crystal	symmetry	case	method	remark	result	measured
cubic CsGeBr3	Pm-3m	-	LDA (VWN)	-	harmonic mean of the directional hole effective masses 0.036 m_e	-
BaAlGeH	P3m1, #156	at 2 GPa	MS2	-	theoretical minimum vertical band gap 1.336 eV	-
InGaAlP3	P3m1, #156	-	PET-OMat-S (machine-learned potential)	-	formation energy -0.40 eV/atom	-
InAs	-	at 3 GPa	PET-OMAD-S (machine-learned potential)	-	G_VRH 24.99 GPa; aggregate Young's modulus Y (VRH) 66.69 GPa; elastic tensor component C11 87.38 GPa; elastic tensor component C12 56.97 GPa; elastic tensor component C44 34.86 GPa; ν_H 0.334	InAs (F-43m) at ambient pressure: shear modulus 29.5 GPa (isotropic average of measured elastic constants), Young's modulus 76 GPa (polycrystal), Poisson's ratio 0.3; InAs (cubic, F-43m) at ambient pressure: C12 46.4 GPa; InAs (zincblende, F-43m): C11 83.29 GPa (298 K, n-type, ultrasound), C44 39.59 GPa (298 K, n-type, ultrasound)
Ir	-	-	DFT (LDA)	-	electronic DOS in a window of about ±0.2 eV centered on the Fermi energy 0.881 states/eV per atom; Fermi velocity averaged over the Fermi surface 8.148 10⁵ m/s; G_VRH 253.7 GPa; aggregate Young's modulus Y (VRH) 629.4 GPa; elastic tensor component C11 674.2 GPa; elastic tensor component C12 268.8 GPa	shear modulus 210 GPa (fcc), Young's modulus 517 GPa (fcc, 293 K, static), C11 580 GPa (single crystal, 300 K), C12 242 GPa (fcc, 298 K)
AlBAs2	P-4m2	at 4 GPa	DFT-PBEsol	without LO-TO splitting	highest optical phonon frequency at Γ 628 cm^-1	-
antifluorite K2O	-	-	DFT-r2SCAN	without LO-TO splitting	highest optical phonon frequency at Γ 219 cm^-1	-
CdZnS2	R3m, #160	-	DFT (LDA)	-	mean atomic volume 21.0 Å³ per atom	-
ZrV	Pm-3m, #221	-	WC	doubtful: it includes the strain energy of another functional's geometry	ΔH_mix from the Im-3m end members V and Zr 162.0 meV/atom	-
TiRuAgAl	I-4m2, #119	-	PET-OMat-S (machine-learned potential)	-	mean atomic volume 15.4 Å³ per atom	-
TiSiC2	R3m, #160	-	PET-OMat-S (machine-learned potential)	-	G_VRH 68.15 GPa; aggregate Young's modulus Y (VRH) 180.6 GPa; elastic tensor component C11 316.6 GPa; elastic tensor component C12 100.8 GPa; elastic tensor component C13 92.49 GPa; elastic tensor component C33 346.8 GPa	-
L12 Ni3Ge	-	+2.4% uniaxial strain along [111]	DFT-r2SCAN	doubtful	intrinsic resistivity at 300 K 40.5 uOhm cm	-